Simulation summary

At the GGA-PBEsol level, Te_As (site 1 of 2) in In₆GaP₅As₂ (Cm, No. 8) (substitution level 1/6) shows a substitution energy E_sub of 0.64 eV. According to DFT-LDA, the (010) surface of Ti₃C₂N (Immm, No. 71) (4.3 Å thick) has an electronic density of states near the Fermi level (within about 0.2 eV) of 0.342 states/eV per atom. At the HSE06 hybrid DFT level, Mg₂Cd₃Te₅ (I4̄m2, No. 119) shows a calculated energy gap of 2.14 eV. When Cd0.6Mg0.4Te (alloy, F-43m) is measured, the band gap is 2.35 eV (film, 5 K). At the EAM (force field) level, the (100) surface of Pt₄CuAl₃ (Fmmm, No. 69) (5.9 Å thick) shows a surface energy σ of 1.86 J/m2. At the vdW-DF3-opt2 level, Ge7Si5C2 (R3m) shows an electronic density of states near the Fermi level (within about 0.4 eV) of 0.097 states/eV per atom. According to PET-OMat-S (machine-learned potential), CoPSe (P2₁/c, No. 14) has a minimum optical phonon frequency ω_min at the Γ point (imaginary modes negative) of 127.0 1/cm. According to GGA-PBEsol, a two-dimensional structure of NiBi₂F₈ has a CBM depth below vacuum of 6.08 eV. According to HSE06 hybrid DFT, Bi_Sb in Zn₂Sn₂P₃Sb (C2, No. 5) (substitution level 1/4) has a substitution energy E_sub of 0.44 eV. At the TASK level, a neutral He interstitial in ZrIn6 (Fm-3m) (28-atom cell) shows an electronic density of states near the Fermi level (within about 0.4 eV) of 0.467 states/eV per atom. According to rVV10, TaNbW₂Se₈ (P3m1, No. 156) has an electronic density of states near the Fermi level (within about 0.4 eV) of 0.402 states/eV per atom. At the r2SCAN meta-GGA level, Hg_Al in Ga₃AlPAs₃ (Pc, No. 7) (substitution level 1/4) shows a substitution energy E_sub of 1.71 eV. According to r2SCAN meta-GGA, the (112̄0) surface of VNiGa (P6₃/mmc, No. 194) (6.2 Å thick) has a surface energy σ of 1.97 J/m2. At the r2SCAN+D3(BJ)-ATM level, the (112̄0) surface of Ti₂SnO₆ (P3̄1m, No. 162) (10.0 Å thick) shows a CBM depth below vacuum of 5.05 eV. At the r2SCAN meta-GGA level, YSc2Al6 (P6/mmm) shows an electronic density of states near the Fermi level (within about 0.2 eV) of 0.355 states/eV per atom. According to r2SCAN meta-GGA, InGa2Al3SbP5 (R3) has a harmonic average of the effective mass of holes over crystal directions of 0.424 mₑ and a ΔE_mix vs. R3 InGa₂Al₃Sb₆ and R3 InGa₂Al₃P₆ of 35.87 meV atom⁻¹. According to GAM, the (110) surface of Ir5Rh (Amm2) (6.9 Å film) (remark: doubtful: it includes the strain energy of another functional's geometry) has a surface energy σ of 2.63 J/m2. According to r2SCAN+SOC, the (001) surface of TiTaB₃ (Cmcm, No. 63) (6.1 Å thick) (remark: doubtful: it includes the strain energy of another functional's geometry) has a surface energy σ of 3.88 J/m2. According to HSE06 hybrid DFT, a neutral W vacancy (site 1 of 3) in W3Si5C8 (Pm) (64-atom cell) has an electronic density of states near the Fermi level (within about 0.4 eV) of 0.146 states/eV per atom. According to r2SCAN meta-GGA, AgInS2 (Pna21) has a heat of formation of -0.59 eV atom⁻¹. At the DFT-LDA level, Ta_Ga (4-fold site) in β-Ga₂O₃ (substitution level 1/16) (remark: doubtful: the moment doesn't fit the electron count, so bands are partly filled on this k-mesh) shows a total spin moment ms of the cell of 0.875 μ_B and a maximum atom-resolved spin moment of 0.552 μ_B. According to r2SCAN meta-GGA, Mg3RuRh2Sn3 (P-62m) has a volume of 17.9 Å³/atom. According to WC, W_Ti in Ruddlesden-Popper Sr₂TiO₄ (I4/mmm, No. 139) (substitution level 1/9) (remark: doubtful: it includes the strain energy of another functional's geometry) has a substitution energy E_sub of 3.76 eV. At the optB88-vdW level, the (010) surface of PtSbSe (Pmn2₁, No. 31) (10.3 Å thick) shows an electronic density of states near the Fermi level (within about 0.2 eV) of 0.689 states/eV per atom. At the mBEEF level, Ir2CoAl (P3m1) (remark: doubtful: it includes the strain energy of another functional's geometry) shows a heat of formation of -0.19 eV atom⁻¹. At the HSE06 hybrid DFT level, Ti7Sn4 (R-3m) shows a calculated energy gap of 0.00 eV. At the r2SCAN meta-GGA level, the (110) surface of Ba5Ga (P4/mmm) (8.8 Å film) shows a surface energy σ of 0.35 J/m2. According to r2SCAN meta-GGA, the (010) surface of Ba₃Sc₂Bi₄ (C2/m, No. 12) (9.9 Å thick) has an ionization energy of 3.62 eV. At the r2SCAN meta-GGA level, Ge_C in 211 MAX phase Nb₂AlC (substitution level 1/8) shows an electronic density of states near the Fermi level (within about 0.4 eV) of 0.383 states/eV per atom. According to PET-OMat-S (machine-learned potential), Rb₃K₃Pd₃SiC₅ (P3, No. 143) (long dopant–dopant distance) has a defect–defect interaction energy (negative if attractive) of -0.627 eV. According to GGA-PBEsol, neutral As_Si (site 1 of 2) in Y₈Si₅As (I4̄, No. 82) (28-atom simulation cell, with respect to the elemental phases) has an E_f of -1.33 eV. At the HISS level, In_Sc (site 2 of 2) in Sc₂S₃ (Fddd, No. 70) (substitution level 1/16) shows a calculated largest gap near EF of 2.499 eV and a calculated gap between the highest occupied and lowest unoccupied levels of 2.499 eV. In experiments on undoped Sc2S3 (Fddd), the band gap is 2.8 eV. At the HISS+SOC level, the (010) surface of In2PSb (Cm) (6.6 Å film) shows an ionization energy of 5.42 eV.